DFT results

crystal	symmetry	case	functional	volume [A^3/atom]	experiment
Ca3WO6	R-3, rhombohedral	biaxial ε_∥ = +1%, (0001) plane	DFT (PBEsol)	13.8	unstrained Ca3WO6 (P21/c): volume 12.91 Å³/atom (diffraction)